Computed values

As measured, SiC (P63mc) has a density of 3.2 g/cm³ (2H wurtzite, single crystal, X-ray density, X-ray diffraction) and a = 3.08 Å (2H, approximate value). Calculations on 2H-SiC (P6_3mc, hexagonal) with PBEsol yield a density ρ of 3.197 g/cm^3, an average nearest-neighbor distance ⟨dNN⟩ of 1.888 Å, an a of 3.083 Å, a c of 5.060 Å and a mean C-site bond distance (CN = 4) of 1.891 Å.
As measured, BaZrO3 (perovskite type, Pm-3m) has a density of 6.232 g/cm³ (X-ray cell volume). With PBE, we obtain for BaZrO3 (P6_3/mmc, hexagonal) a density ρ of 5.264 g/cm^3, an average nearest-neighbor distance ⟨dNN⟩ of 2.294 Å, an a of 6.004 Å, a c of 5.589 Å and a mean O-site bond distance (CN = 2) of 2.116 Å.
In experiments on CuPt7 (Fm-3m), the density is 19.958 g/cm³ (kitagohaite, Ca7Ge type, calculated from X-ray cell) and a = 7.789 Å (diffraction). Calculations on CuPt7 (Fm-3m, cubic) with PBEsol yield a density ρ of 20.32 g/cm^3, an average nearest-neighbor distance ⟨dNN⟩ of 2.744 Å, an a of 7.760 Å and a mean Cu-site bond distance (CN = 12) of 2.744 Å.
With PBE, we obtain for CoFePt3Ni3 (P-4m2, tetragonal) a density ρ of 13.99 g/cm^3, an average nearest-neighbor distance ⟨dNN⟩ of 2.601 Å, an a of 3.714 Å, a c of 7.537 Å and a mean Co-site bond distance (CN = 12) of 2.672 Å.
With PBEsol, we obtain for PtInSn (P-4m2) a density ρ of 10.83 g/cm^3, an average nearest-neighbor distance ⟨dNN⟩ of 2.759 Å, an a of 4.534 Å and a c of 12.79 Å.
Calculations on YSc4AlN6 (Cm) with r2SCAN yield a density ρ of 4.544 g/cm^3, an average nearest-neighbor distance ⟨dNN⟩ of 2.172 Å, an a of 13.90 Å, a b of 3.204 Å, a c of 6.402 Å and an angle between the a and c axes of the conventional cell of 103.2 °.
Calculations on FeGa2Se4 (I-42m, tetragonal) with PBE yield a density ρ of 4.863 g/cm^3, an average nearest-neighbor distance ⟨dNN⟩ of 2.445 Å, an a of 5.524 Å, a c of 11.44 Å and a mean Fe-site bond distance (CN = 4) of 2.435 Å.
Calculations on Sc2Ge3Se6 (R3m, rhombohedral) with rev-vdW-DF2 yield a density ρ of 4.976 g/cm^3, an average nearest-neighbor distance ⟨dNN⟩ of 2.629 Å, an a of 3.808 Å, a c of 62.31 Å and an average first-shell bond length around the Se site of 2.664 Å.